Simulation summary

According to PW91, Fe3Ge [#221] has a density of states N(E) averaged over approximately E_F ± 0.2 eV of 0.717 states/eV per atom, a mean carrier speed at the Fermi energy of 2.440 10⁵ m/s, a spin polarization near E_F of -61.23 % and a maximum atom-resolved spin moment of 2.123 μ_B. Measurements on Fe3Ge (Pm-3m) find an ordered moment of 2.2 μB (for Fe, magnetization and Mossbauer spectroscopy). At the hybrid DFT (HSE06) level, Mg3CuO4 [Pm-3m] (on the lattice of Mg3CdO4) shows a maximum atom-resolved spin moment of 0.110 μ_B. According to DFT (PBEsol), K2TaSbO6 [#123] has an elastic Debye temperature θ_D of 628.9 K. According to PET-MAD-S 1.6 (machine-learned potential), rock-salt ZrC [Fm-3m] (at 10 GPa) (remark: without LO-TO splitting) has a highest phonon wavenumber at q = 0 (without LO–TO splitting) of 427 cm⁻¹. Measurements on ZrC (Fm-3m) at ambient pressure find a zone-centre TO phonon of 13 THz (zone-centre optical mode, TO and LO not distinguished). At the HSE06@PBE level, Ga2AlP3 [#119] (ε = +1% along [100], all other strain components zero) shows a computed smallest direct gap of 2.465 eV. At the DFT-LDA level, Os2CdZn4Ga [#166] (at 8 gigapascals) shows a density of states N(E) averaged over approximately E_F ± 0.2 eV of 0.341 states/eV per atom. According to DFT (PBEsol), SrAl4O7 [C2/c] (-3.6% uniaxial strain along [100], other dimensions held) has an elastic strain energy of 10.06 meV/atom and a uniaxial stress σ (positive in tension) of -6.574 GPa. At the DFT (PBE) level, GeSi4C4Sn [#160] (under biaxial strain of +0.8% in the (0001) plane) shows a density of states N(E) averaged over approximately E_F ± 0.2 eV of 0.120 states/eV per atom and a direction-averaged in-plane stress σ_ip (positive for tension) of 2.608 GPa.